With rVV10, we obtain for rhombohedral Sn3H12GaN in R3m (remark: doubtful: two programs disagree under rVV10) a wavenumber of the lowest-lying optical phonon at the Brillouin zone centre (negative if imaginary) of -62.18 1/cm.
Calculations on Pb2Si3 in R-3m with LDA yield a wavenumber of the lowest-lying optical phonon at the Brillouin zone centre (negative if imaginary) of 30.78 1/cm.
With MACE-MPA-0 (machine-learned potential), we obtain for GaPd2Cu in Fm-3m (remark: without LO-TO splitting) a top zone-centre optical mode of 175 1/cm.
With PBEsol, we obtain for rhombohedral SrSb2SnO6 in R3 (+1.5% axial strain in the [0001] direction) an a-axis length of 6.013 Å, a lattice constant c of 16.48 Å, a density of 5.270 g/cc, a mean nearest-neighbour distance of 2.064 Å, a minimum distance from O to its nearest neighbors of 2.002 Å and a largest O–ligand distance in the first coordination shell of 2.345 Å.
Calculations on monoclinic Pb4SSe2Te in P2/m ((001) biaxial strain, ε∥ = +1.6%, ε⊥ = 0) with r2SCAN (remark: without LO-TO splitting) yield a top zone-centre optical mode of 156 1/cm.
With PBEsol, we obtain for orthorhombic Sc2Ni2Sn in Cmmm a wavenumber of the lowest-lying optical phonon at the Brillouin zone centre (negative if imaginary) of 99.67 1/cm.
Calculations on tetragonal Au2AgIn2Sn in P-4m2 (biaxial ε∥ = -1.5%, (001) plane) with r2SCAN+SOC yield a DOS within ~0.2 eV of EF of 0.345 states/eV per atom and a mean in-plane stress (negative in compression) of -0.647 GPa.
With HISS, we obtain for monoclinic Au2ZnSnSTe3 in Cm (remark: doubtful) a computed bandgap of 0.21 eV.
Calculations on trigonal Be5CdTe6 in P31m with PBEsol yield an average high-frequency dielectric constant of 7.785, a polarization-averaged long-wavelength refractive index of 2.790 and an extraordinary minus ordinary refractive index of 0.023.
With PET-OMAD-S (machine-learned potential), we obtain for TiO2(B) in C2/m (remark: without LO-TO splitting) a top zone-centre optical mode of 825 1/cm. Measurements on TiO2 (C2/m) find a highest zone-centre phonon of 857 cm⁻¹ (nanostructure, Raman spectroscopy).
Calculations on monoclinic CdZn3Se2Te2 in Cm (biaxial ε∥ = +3.6%, (001) plane) with PET-MAD-S 1.6+D3(BJ) (machine-learned potential) yield an average volume per atom of 27.5 Å3/atom.
Calculations on tetragonal KAlO2 in I-42d with r2SCAN yield a ΔHf of -2.81 eV per atom. Experiment gives KAlO2 (Pbca) a formation enthalpy of -1141 kJ/mol (298 K).
With r2SCAN, we obtain for tetragonal Ga2Se2Te in I41md an average volume per atom of 29.2 Å3/atom. When it is measured, the volume is 28.26 Å³/atom (diffraction).
With LDA, we obtain for trigonal SrMgCo2Si2 in P-3m1 a DOS within ~0.2 eV of EF of 0.666 states/eV per atom and a maximum site-projected spin moment of 0.000 Bohr magnetons.
With PBEsol, we obtain for monoclinic Sr2YAgS4 in P2/m (remark: without LO-TO splitting) a top zone-centre optical mode of 282 1/cm.
Calculations on tetragonal YNiHgSi2 in I-4m2 with MACE-MPA-0 (machine-learned potential) yield an average volume per atom of 17.7 Å3/atom.
With PBEsol, we obtain for tetragonal NbNi in P4/mmm (constrained to the VNi lattice) a wavenumber of the lowest-lying optical phonon at the Brillouin zone centre (negative if imaginary) of 238.5 1/cm.
Calculations on orthorhombic V4MnOs5 in Amm2 with PET-OMat-S (machine-learned potential) yield an isotropic aggregate VS of 2.767 km s⁻¹ and a θD from elastic constants of 382.7 K.
With PBEsol, we obtain for rhombohedral Ca2Pd3Cu in R-3m a basal-plane resistivity scaling figure of merit (ρ0λ) of 17.02 10⁻¹⁶ Ω m², a ρλ figure of merit for c-axis transport of 15.09 10⁻¹⁶ Ω m², a polycrystalline Poisson's ratio ν (Hill average) of 0.316, a polycrystalline longitudinal elastic wave velocity vl of 4.692 km s⁻¹, an isotropic aggregate VS of 2.433 km s⁻¹ and a θD from elastic constants of 310.6 K.
With HSE06, we obtain for trigonal CsPdO6Br in P312 (constrained to the CsPdO6I lattice) a wavenumber of the lowest-lying optical phonon at the Brillouin zone centre (negative if imaginary) of 44.70 1/cm.
With CHGNet 0.3.0 (machine-learned potential), we obtain for orthorhombic Ta2NiIrPt2Zn2 in C222 ((001) biaxial strain, ε∥ = +1.6%, ε⊥ = 0) (remark: without LO-TO splitting) a top zone-centre optical mode of 146 1/cm.
With HSE06, we obtain for tetragonal TiIr5P in P4/mmm (constrained to the TiPt5P lattice) (remark: without LO-TO splitting) a top zone-centre optical mode of 318 1/cm.
Calculations on Ti3Nb in Cmcm with PBEsol yield an average volume per atom of 16.8 Å3/atom.
With PBEsol, we obtain for tetragonal Y2ZnGeN4 in I-4 a hole effective mass (harmonic mean over directions) of 2.037 m_0, a Hill-averaged shear modulus GH of 33.74 GPa, a Young's modulus E in the Hill approximation of 93.46 GPa, an elastic stiffness constant C11 of 180.0 GPa and an elastic stiffness constant C12 of 120.4 GPa.
Calculations on ScFeIn in I4mm with PBEsol yield a DOS within ~0.4 eV of EF of 0.847 states/eV per atom, a spin polarization near EF of -47.69 % and a maximum site-projected spin moment of 1.597 Bohr magnetons.
Calculations on orthorhombic Ti5In3 in Cmmm with HSE06 yield a wavenumber of the lowest-lying optical phonon at the Brillouin zone centre (negative if imaginary) of 101.0 1/cm.
With mBEEF, we obtain for cubic CoIr7 in Fm-3m a ΔHf of 0.00 eV per atom.
With vdW-DF2, we obtain for rhombohedral Al2PSb in R3m an average volume per atom of 26.6 Å3/atom.
With MACE-MPA-0 (machine-learned potential), we obtain for Sr2SiO4 in I4/mmm an average volume per atom of 12.4 Å3/atom.
Calculations on tetragonal MgHgGe2As4 in I-4 (+1.2% axial strain in the [001] direction) with r2SCANh yield a computed bandgap of 0.81 eV.
Calculations on orthorhombic Cu2InGaO4 in Pmma with r2SCAN yield an electron effective mass of 0.48 m_0.
With LDA, we obtain for rhombohedral Al2AsSb in R3m an average volume per atom of 25.6 Å3/atom.